Simulation summary

orthorhombic Cu₂CsCl₃ (No. 63), +4.5% (001) biaxial strain by PBEsol → V/N 27.1 Å3/atom [experiment: unstrained Cu2CsCl3 (Cmcm): volume = 26.35 Å³/atom (diffraction)]
trigonal MoWS₂Se₂ (No. 156), +2% uniaxial strain parallel to [11-20] by PET-OMat-S+D3(BJ) (machine-learned potential) → V/N 18.9 Å3/atom
rhombohedral SnGe₃Te₄ (No. 166) by PBE → V/N 29.0 Å3/atom
orthorhombic InAu₃ (No. 59), +1.6% uniaxial strain parallel to [100] by PBEsol → V/N 17.9 Å3/atom [experiment: unstrained InAu3 (Pmmn): volume = 17.98 Å³/atom (diffraction)]
MoW3 (Fm-3m) by LAK → V/N 16.2 Å3/atom
tetragonal FeLaSi (No. 129), -3% uniaxial strain parallel to [001] by SevenNet-0 (machine-learned potential) → V/N 19.8 Å3/atom
trigonal Al₂NP (No. 156), at 10 gigapascals by PBE+D3 → V/N 13.9 Å3/atom
MgSiO3 (R3c), -2.4% uniaxial strain along [1-100] by PBE+D3(BJ) → V/N 8.4 Å3/atom [experiment: unstrained MgSiO3 (Pbca): volume = 10.41 Å³/atom (diffraction)]
tetragonal SeO₂ (No. 92) by PBEsol → V/N 14.0 Å3/atom [experiment: SeO2 (P42/mbc): volume = 14.65 Å³/atom (173 K, diffraction)]
orthorhombic AgIrMoTa (No. 25) by PBE → V/N 16.1 Å3/atom
trigonal Ga₂InAlO₆ (No. 164), +0.5% (0001) biaxial strain by PBEsol → V/N 10.8 Å3/atom
orthorhombic NbTaP₂ (No. 44) by PET-OMAD-S (machine-learned potential) → V/N 15.5 Å3/atom